{"compound": "AgSn₂Te₃", "space_group": "Immm", "system": "+1% uniaxial deformation along [010]", "method": "r2SCAN meta-GGA", "longest distance from Ag to its first shell of neighbours [Å]": 3.109, "mean transverse strain [%]": -0.199}
{"compound": "Mg₂Si₃GeO₁₀", "space_group": "P1̄", "method": "DFT (PBEsol)", "bulk modulus [GPa]": 166}
{"compound": "Ra₄AsP₃H₄", "space_group": "R3m", "method": "PET-MAD-S 1.6 (machine-learned potential)", "shear modulus (Hill average) [GPa]": 10.43, "Young's modulus (Hill average) [GPa]": 28.14, "elastic constant C11 [GPa]": 44.84, "elastic constant C12 [GPa]": 29.73, "elastic constant C13 [GPa]": 25.40, "elastic constant C33 [GPa]": 34.92}
{"compound": "B33 NiTi", "system": "under biaxial strain of -0.5% in the (001) plane", "method": "DFT (PBEsol)", "remark": "without LO-TO splitting", "highest zone-center phonon frequency [cm⁻¹]": 256}
{"compound": "B19 WIr", "space_group": "Pmma", "system": "under biaxial strain of -1.5% in the (010) plane", "method": "HSE06 hybrid DFT", "density of states within about 0.2 eV of the Fermi level [states/eV per atom]": 0.456, "mean Fermi velocity [10⁵ m/s]": 6.670, "energy relative to the unstrained cell [meV/atom]": 17.30, "mean in-plane stress, positive in tension [GPa]": -12.82}
{"compound": "SrHfV₂O₈", "space_group": "P3̄m1", "method": "DFT (PBEsol)", "formation energy [eV per atom]": -2.88}
{"compound": "Zn2OS", "space_group": "Cm", "method": "DFT (PBEsol)", "lowest optical phonon at the zone centre (negative if imaginary) [cm⁻¹]": 71.46}
{"compound": "1T-platinum ditelluride", "system": "under +1.5% shear between [11̄00] and [112̄0]", "experiment": "PtTe2 (layered 1T, P-3m1): band gap 0.5 eV (monolayer, scanning tunneling spectroscopy)", "method": "HSEsol", "theoretical band gap [eV]": 0.00}
{"compound": "HfPtSi", "space_group": "P-62m", "method": "WC", "remark": "doubtful: it includes the strain energy of another functional's geometry", "energy relative to the F-43m structure [meV/atom]": -52.21}
{"compound": "tellurium", "space_group": "P3₁21", "system": "external pressure of 0.5 GPa", "experiment": "Te (trigonal, P3121) at ambient pressure: highest zone-centre phonon 140 cm⁻¹ (300 K, Raman scattering)", "method": "DFT (PBEsol)", "remark": "without LO-TO splitting", "highest zone-center phonon frequency [cm⁻¹]": 126}
{"compound": "BAlNP", "space_group": "Pmc21", "method": "DFT-LDA", "density of states within about 0.2 eV of the Fermi level [states/eV per atom]": 0.202}
{"compound": "MnGaSi", "space_group": "P4/nmm", "method": "SOGGA11", "theoretical band gap [eV]": 0.35}
{"compound": "zinc cyanamide", "space_group": "R3̄m", "method": "DFT (PBEsol)", "shear modulus (Hill average) [GPa]": 32.37, "Young's modulus (Hill average) [GPa]": 89.32, "elastic constant C11 [GPa]": 157.7, "elastic constant C12 [GPa]": 70.81, "elastic constant C13 [GPa]": 86.78}
{"compound": "YZrAl", "space_group": "P4/nmm", "method": "r2SCAN meta-GGA", "theoretical band gap [eV]": 0.00}
{"compound": "MgAuZn2Se4", "space_group": "I-42m", "method": "PET-OMAD-S (machine-learned potential)", "volume [Å³ per atom]": 23.7}
{"compound": "Cd₃HgSTe₃", "space_group": "Pm", "method": "TASK", "hole mass (harmonic mean over directions) [m_e]": 0.267}
{"compound": "BaLuO₆Cl", "space_group": "P312", "method": "MACE-MPA-0 (machine-learned potential)", "lowest optical phonon at the zone centre (negative if imaginary) [cm⁻¹]": -532.8}
{"compound": "BiTeF", "space_group": "P63mc", "system": "+2% biaxial strain in the (0001) plane", "method": "HSE06 hybrid DFT", "remark": "without LO-TO splitting", "highest zone-center phonon frequency [cm⁻¹]": 211}
{"compound": "Hg4S2SeTe", "space_group": "I-42m", "method": "MACE-MPA-0 (machine-learned potential)", "shear modulus (Hill average) [GPa]": 12.57, "Young's modulus (Hill average) [GPa]": 34.20, "elastic constant C11 [GPa]": 49.37, "elastic constant C12 [GPa]": 35.49, "elastic constant C13 [GPa]": 36.23, "elastic constant C33 [GPa]": 53.53}
{"compound": "PdPt₃", "space_group": "I4/mmm", "method": "r2SCAN meta-GGA", "resistivity times mean free path, ρλ (in the basal plane) [10⁻¹⁶ Ω m²]": 4.516, "resistivity times mean free path, ρλ (along c) [10⁻¹⁶ Ω m²]": 5.254}
{"compound": "CmNi₂", "space_group": "Fd3̄m", "method": "r2SCAN meta-GGA", "net magnetic moment [μB per atom]": 0.00}
{"compound": "SrPd₂Au", "space_group": "R3̄m", "method": "PET-OMAD-S (machine-learned potential)", "lowest optical phonon at the zone centre (negative if imaginary) [cm⁻¹]": 45.54}
{"compound": "BaGeSb", "space_group": "P6̄m2", "system": "cell parameters taken from BaGeAs", "method": "DFT (PBEsol)", "remark": "doubtful", "mean Fermi velocity [10⁵ m/s]": 6.656}
{"compound": "1T-palladium diselenide", "system": "external pressure of 4 GPa", "experiment": "PdSe2 (orthorhombic puckered pentagonal layered, Pbca) at ambient pressure: highest zone-centre phonon 271.5 cm⁻¹ (300 K, Raman)", "method": "HSE06+D3(BJ)", "remark": "without LO-TO splitting", "highest zone-center phonon frequency [cm⁻¹]": 256}